ordered In₀.₂₅Ga₀.₂₅Al₀.₅N (#156), +2% biaxial (112̄0) strain at constant perpendicular cell length | SevenNet-0 (machine-learned potential) | energy relative to the unstrained cell: 12.21 meV/atom | mean in-plane stress, positive in tension: 7.696 GPa
Cu1 I1, freestanding sheet | DFT-HSE06 | ionization potential: 5.50 eV
Ca2SrIrO6 (Fm-3m) | MACE-MPA-0 (machine-learned potential) (remark: without LO-TO splitting) | highest zone-center phonon frequency: 809 cm⁻¹
Se (P3121), +2.4% shear strain between [0001] and [11-20] | PBE+D3(BJ) | energy relative to the unstrained cell: 1.686 meV/atom | shear stress: 0.904 GPa
Ge2 Ni7 Pt1 Si6 (#6) | MACE-MPA-0 (machine-learned potential) | volume: 12.9 Å³ per atom
Ta3 W4 (#12) | DFT-PBEsol | density: 18.50 g/cm³ | mean distance to the nearest neighbour: 2.756 Å | lattice constant a: 9.584 Å | lattice constant b: 4.532 Å | lattice constant c: 5.310 Å | β of the conventional cell: 95.91 °
Al1 In6 N7 (#119) | PET-OMAD-S (machine-learned potential) | volume: 14.7 Å³ per atom
A15 Nb₃Pt, P = 8 GPa | DFT-PBE (remark: without LO-TO splitting) | highest zone-center phonon frequency: 281 cm⁻¹
Nb5 P6 (#193), (0001) in-plane biaxial strain of +1.5% | DFT-PBEsol | density of states within about 0.4 eV of the Fermi level: 0.460 states/eV per atom | energy relative to the unstrained cell: 5.136 meV/atom | mean in-plane stress, positive in tension: 3.360 GPa
omega-phase Ti | rev-vdW-DF2 | volume: 16.8 Å³ per atom [experiment: Ti (P63/mmc): volume 17.66 Å³/atom (diffraction)]
half-Heusler LiZnP | DFT-PBE | mean electron effective mass: 0.32 electron masses
ordered MoSe₁.₅Te₀.₅ (#156), ordered P3m1 structure with 6% unlike-atom pairs | HSE06@PBE | calculated band gap: 1.00 eV [experiment: MoSe1.5Te0.5 (alloy, P63/mmc): optical gap 1.42 eV (1 layer, photoluminescence peak)]
rock-salt HfN (#225) | r2SCAN+rVV10 | volume: 11.4 Å³ per atom [experiment: volume 11.53 Å³/atom (diffraction)]
Co1 I2 (#123) | DFT (LDA) (remark: not the ground state) | net magnetic moment: 0.75 μB per atom
hexagonal diamond Si (#194), (0001) in-plane biaxial strain of +3.6% | DFT (LDA) | lowest optical phonon at the zone centre (negative if imaginary): 94.06 cm⁻¹
Hf1 O6 Zr2 (#5), ε_[100] = +2.4%, uniaxial | DFT-PBE | volume: 25.5 Å³ per atom